First-principles data

Task: estimate the r2SCAN meta-GGA result for tetragonal Li$_{2}$ZnO$_{4}$ in I4$_{1}$/amd.
Answer: DOS near E$_{F}$ (about ±0.4 eV) 1.192 states/eV per atom

When TiFe6Ge6 (P6/mmm) is measured, the ordered moment is 1.68 μB (for Fe, 2 K, powder neutron diffraction).
Q: What does DFT-LDA give for TiFe6Ge6 in P6/mmm?
A: The DOS near E$_{F}$ (about ±0.4 eV) is 1.048 states/eV per atom, the spin polarisation in the vicinity of the Fermi level is -33.36 % and the largest atomic spin magnetic moment is 1.364 μ_B.

Q: What does r2SCAN meta-GGA give for monoclinic Hf$_{4}$CN$_{3}$ in C2/m (ordered, space group C2/m, 46% unlike pairs)?
A: The DOS near E$_{F}$ (about ±0.4 eV) is 0.236 states/eV per atom.

In experiments on PtFe (P4/mmm), the ordered moment is 2.8 μB (for Fe, by neutron diffraction, on a bulk sample).
Task: estimate the DFT (PBEsol) result for L10 PtFe in P4/mmm (remark: not the ground state).
Answer: DOS near E$_{F}$ (about ±0.4 eV) 1.072 states/eV per atom and largest atomic spin magnetic moment 2.818 μ_B

Q: What does optB88-vdW give for monoclinic Pt$_{2}$SSe$_{3}$ in Pm (remark: doubtful: it relaxed to a cell whose proportions differ from the given one's by over 8%)?
A: The DOS near E$_{F}$ (about ±0.4 eV) is 0.181 states/eV per atom.

Task: estimate the DFT (PBEsol) result for tetragonal IrRu in P4/mmm.
Answer: DOS near E$_{F}$ (about ±0.4 eV) 0.904 states/eV per atom

Q: What does MS2 give for trigonal Li$_{13}$Sn$_{5}$ in P$\bar{3}$m1?
A: The DOS near E$_{F}$ (about ±0.4 eV) is 0.184 states/eV per atom.

Task: estimate the DFT (PBEsol) result for monoclinic SnCSe$_{4}$ in C2 (pressurized to 7.5 GPa).
Answer: DOS near E$_{F}$ (about ±0.4 eV) 0.398 states/eV per atom

Task: estimate the LAK result for La2C3 in I-43d (-1.5% uniaxial strain along [111]) (remark: doubtful: the cells may differ in a second way, such as a distortion that only some of them made, so their differences needn't come from the stated change).
Answer: DOS near E$_{F}$ (about ±0.4 eV) 0.528 states/eV per atom

Task: estimate the DFT-LDA result for hexagonal Nb$_{2}$VN$_{3}$ in P$\bar{6}$m2.
Answer: DOS near E$_{F}$ (about ±0.4 eV) 0.214 states/eV per atom

Q: What does DFT (PBE) give for cubic ZnMn$_{2}$Te$_{4}$ in Fd$\bar{3}$m (under biaxial strain of +1.5% in the (111) plane, other dimensions fixed)?
A: The DOS near E$_{F}$ (about ±0.4 eV) is 0.459 states/eV per atom, the spin polarisation in the vicinity of the Fermi level is 52.50 %, the largest atomic spin magnetic moment is 3.728 μ_B and the mean biaxial stress (tension positive) is 1.549 GPa.

Task: estimate the DFT (PBEsol) result for WTaS₂Se₂ in P3m1 (on the lattice of WVS2Se2).
Answer: DOS near E$_{F}$ (about ±0.4 eV) 0.353 states/eV per atom

Q: What does DFT (PBEsol) give for Ti3Al3C5 in P63/mmc (+2% biaxial strain in the (0001) plane)?
A: The DOS near E$_{F}$ (about ±0.4 eV) is 0.147 states/eV per atom, the elastic strain energy is 12.37 meV atom⁻¹ and the mean biaxial stress (tension positive) is 9.588 GPa.

Task: estimate the DFT (PBE) result for monoclinic PtNiAu$_{2}$ in P2/m (cell parameters taken from PtPdAu$_{2}$) (remark: doubtful).
Answer: DOS near E$_{F}$ (about ±0.4 eV) 0.999 states/eV per atom and spin polarisation in the vicinity of the Fermi level -48.08 %

Task: estimate the WC result for rhombohedral HfAu$_{3}$ in R$\bar{3}$m.
Answer: DOS near E$_{F}$ (about ±0.4 eV) 0.637 states/eV per atom

Task: estimate the DFT (PBEsol) result for hexagonal MoAs (molybdenum monoarsenide) in P6$_{3}$/mmc.
Answer: DOS near E$_{F}$ (about ±0.4 eV) 0.508 states/eV per atom